DFT results

* NaFeO3 (Imma): r²SCAN+U bulk modulus 104 GPa
* CsSbO3 (R-3): HSE06 computed band gap 4.39 eV
* Ge2Si (P4_2/ncm): r²SCAN energy of formation 0.05 eV per atom
* alpha-tin monosulfide: r²SCAN+rVV10 computed least direct gap 1.26 eV [lab value: smallest direct gap 1.3 eV (alpha-SnS, orthorhombic Pnma, single crystal, 300 K, spectroscopic ellipsometry)]
* Sr3Zn2As2S2 (C2/c): r²SCAN+rVV10 density 4.52 g/cm³, energy above competing phases 140 meV/atom, cohesive energy 3.80 eV/atom
* Ba3Zr2S7 (C2/m): r²SCAN+rVV10 density 4.27 g/cm³, energy above competing phases 8 meV/atom, cohesive energy 5.55 eV/atom
* HgSbAs (R3m): r²SCAN+rVV10 (remark: with most of the surface rearranged) elongation of the equilibrium shape 1, flatness of the equilibrium shape 1.65, share of the equilibrium shape on its main form of face 34 %, mean surface energy of the equilibrium shape 0.34 J/m², formation energy of a 5 nm particle 0.150 eV per atom
* Li2CuP (P6_3/mmc), (0001)-oriented surface: RPBE adsorption energy of whole H2O in RPBE -0.40 eV